Q: What does r²SCAN give for orthorhombic Cl3PbTl (No. 62)?
A: The volume is 32.1 Å³ per atom.

Q: What does r2SCAN+rVV10 give for monoclinic Ag2HgSe2SnTe2 (No. 5)?
A: The energy of formation is -0.20 eV per atom.

Measurements on MnO2 (P42/mnm) find a band gap of 0.26 eV (powder).
Task: estimate the HSE result for β-MnO2 (No. 136).
Answer: theoretical least direct gap 2.19 eV

Q: What does HSE give for cubic AgBiLaO11Sb3 (No. 195)?
A: The theoretical least direct gap is 2.16 eV.

Q: What does HSE give for cubic GdH6NaRb2 (No. 225)?
A: The theoretical least direct gap is 3.87 eV, the theoretical band gap with spin-orbit coupling is 3.49 eV, the density is 3.12 g/cm³ and the energy above competing phases is 107 meV/atom.

Task: estimate the r²SCAN result for tetragonal K2La8O8Te5 (No. 139).
Answer: bulk modulus 54 GPa

Q: What does r2SCAN+rVV10 give for hexagonal AcAu2 (No. 191)?
A: The volume is 25.8 Å³ per atom.

In experiments on As4O6 (Fd-3m), the formation enthalpy is -1313.9 kJ/mol, or -1.3618 eV/atom (octahedral, 298 K).
Task: estimate the r2SCAN+rVV10 result for cubic As4O6.
Answer: energy of formation -1.28 eV per atom

Q: What does r²SCAN give for tetragonal Ag9MgRu10Sc10Zr5 (No. 79)?
A: The volume is 17.6 Å³ per atom.

Task: estimate the r2SCAN+rVV10 result for MgIn4Te4 (C2/m).
Answer: bulk modulus 24 GPa

Q: What does r²SCAN give for cubic AlNi12Ti3 (No. 229)?
A: The net moment is 0.00 μB per atom.

Task: estimate the r²SCAN result for the (010) orthorhombic perovskite NaO3Pa surface (remark: may be polar).
Answer: surface energy 1.53 J/m²